{"formula": "rhombohedral ReCaF₆", "sg": "No. 148", "xc": "DFT (LDA)", "largest spin moment on one atom [μB]": 2.436}
{"formula": "WHfVO6", "sg": "P312", "xc": "HISS", "remark": "not the ground state", "largest spin moment on one atom [μB]": 2.333}
{"formula": "hexagonal NiTiGe", "sg": "No. 187", "case": "at the lattice parameters of TiIrGe", "xc": "r²SCAN+rVV10", "remark": "doubtful", "largest spin moment on one atom [μB]": 0.123}
{"formula": "triclinic AgTiF₆", "sg": "No. 2", "xc": "DFT-r2SCAN", "largest spin moment on one atom [μB]": 0.647}
{"formula": "CeZrPd2Sb2", "sg": "C2/m", "case": "+3% uniaxial strain along [11-20], other dimensions held", "xc": "DFT-r2SCAN", "largest spin moment on one atom [μB]": 0.999}
{"formula": "MnGa2S4", "sg": "I-4", "case": "+3% biaxial strain in the (001) plane", "xc": "DD-r²SCANH", "largest spin moment on one atom [μB]": 4.531}
{"formula": "RbIrF6", "sg": "R-3m", "xc": "WC", "largest spin moment on one atom [μB]": 1.243}
{"formula": "monoclinic CuF₃", "sg": "No. 12", "xc": "r²SCAN+D3(BJ)", "largest spin moment on one atom [μB]": 1.204}
{"formula": "monoclinic OsHBr₆", "sg": "No. 12", "case": "P = 4 GPa", "xc": "TASK", "largest spin moment on one atom [μB]": 1.826}
{"formula": "tetragonal FeAgSe₂", "sg": "No. 122", "case": "at the lattice parameters of AgFeS₂", "xc": "r²SCAN+rVV10", "largest spin moment on one atom [μB]": 3.244}
{"formula": "triclinic RuLaBa₂O₆", "sg": "No. 2", "case": "+0.5% equibiaxial strain in (100)", "experimental value": "unstrained RuLaBa2O6 (P-1): ordered moment 1.96 μB (powder, for Ru, neutron diffraction)", "xc": "TASK", "remark": "not the ground state", "largest spin moment on one atom [μB]": 2.176}
{"formula": "rhombohedral MnCaSi₂O₆", "sg": "No. 148", "case": "uniaxial [112̄0] strain of -3%, laterally clamped", "xc": "DFT-r2SCAN", "largest spin moment on one atom [μB]": 4.401, "uniaxial stress, positive in tension [GPa]": -6.193}